DFT results

## hexagonal close-packed Zn
DFT-LDA results
remark: doubtful
⟨vF⟩: 15.15 10⁵ m/s

## Pt7Cu intermetallic (Fm-3m, no. 225)
r2SCAN+SOC results
volume per atom: 14.9 A^3/atom
expt.: volume = 14.77 Å³/atom (diffraction)